Simulation summary

Q: What does DFT-r2SCAN give for La₂ZrTiO₆ (space group #14)?
A: The total magnetic moment per atom is 0.0 Bohr magnetons per atom.

Q: What does DFT-r2SCAN give for 4H-BaRuO3 (space group P63/mmc)?
A: The total magnetic moment per atom is 0.0 Bohr magnetons per atom.
Measurements on BaRuO3 (3C cubic perovskite, Pm-3m) find a saturation moment per atom of 0.16 μB.

Q: What does DFT-r2SCAN give for V6O7 (space group Fm-3m)?
A: The total magnetic moment per atom is 0.0 Bohr magnetons per atom.

Q: What does DFT-PBEsol give for Fe₃GaF₁₂ (space group #167)?
A: The total magnetic moment per atom is 0.0 Bohr magnetons per atom.

Q: What does r2SCAN+U give for HgBeCrF₄ (space group #85)?
A: The total magnetic moment per atom is 0.0 Bohr magnetons per atom.

Q: What does r2SCAN+U give for NiCr₃O₆ (space group #1)?
A: The total magnetic moment per atom is 0.6 Bohr magnetons per atom.

Q: What does DFT-PBE give for Ni4BeAs (space group P21/m)?
A: The total magnetic moment per atom is 0.0 Bohr magnetons per atom.

Task: estimate the DFT-PBE result for ScSbO4 (space group P2/c).
Answer: total magnetic moment per atom 0.0 Bohr magnetons per atom